Calculated properties

anatase TiO2 (I41/amd) | GW (G0W0 from PBE) | theoretical minimum direct energy gap 3.944 eV; vs experiment: smallest direct gap = 3.98 eV (anatase, experiment quoted from earlier work)
K5NaSe3 (potassium sodium selenide) (P-62m, #189) | HSE06 | theoretical minimum direct energy gap 2.013 eV
SiZrGe2O8 (Pmm2, #25) | HSE06@PBE | theoretical minimum direct energy gap 4.169 eV
AlYO3 (aluminum yttrium oxide) (P3m1, #156), P = 6 GPa | GW (G0W0 from PBE) | theoretical minimum direct energy gap 4.964 eV
GeHf5N8 (R-3m, #166) | HSE06@PBE | theoretical minimum direct energy gap 1.798 eV
TiSiO4 (Cmmm), +2.4% uniaxial strain along [100] | HSE06 | theoretical minimum direct energy gap 2.677 eV
zinc blende CdTe | PBE | theoretical minimum direct energy gap 0.586 eV; vs experiment: band gap = 1.44 eV (β, 300 K)
BaTiO3 (barium titanium oxide) (Pm-3m, #221) | GW (G0W0 from PBEsol) | theoretical minimum direct energy gap 3.365 eV; vs experiment: band gap = 3.41 eV (thermal gap from high-temperature equilibrium conductivity (above 600 C), conductivity minimum vs PO2)
NaLaZr2O6 (Imm2) | PBE0@PBE | theoretical minimum direct energy gap 6.418 eV
wurtzite AlN (P63mc), -0.75% biaxial strain in the (0001) plane | HSE06@PBE | theoretical minimum direct energy gap 5.768 eV; vs experiment: unstrained AlN (2H, P63mc): band gap = 6.2 eV (300 K)
InGaO3 (indium gallium oxide) (I4/mcm, #140), P = 6 GPa | PBE | theoretical minimum direct energy gap 0.554 eV; vs experiment: InGaO3 (β-Ga2O3 type, C2/m) at ambient pressure: band gap = 3.3 eV (approximate)
Li3AuH4O4 (Cm, #8) | HSE06@PBE | theoretical minimum direct energy gap 3.649 eV
Li5NbO5 (C2/m) | GW (G0W0 from PBE) | theoretical minimum direct energy gap 5.251 eV
SnSi7 (Cm) | GFN1-xTB (tight binding) | theoretical minimum direct energy gap 0.493 eV
TaSbO5 (Cmmm, #65), P = 10 GPa | PBEsol | theoretical minimum direct energy gap 0.486 eV
ordered RuGe0.5Si0.5 (P21, #4), +1% (001) biaxial strain | HSE06@PBE (remark: doubtful: the step to a band edge, which was taken from another method's bands, may not hold here) | theoretical minimum direct energy gap 0.298 eV; vs experiment: unstrained RuGe0.5Si0.5 (alloy, P213): band gap = 0.2 eV (electrical transport)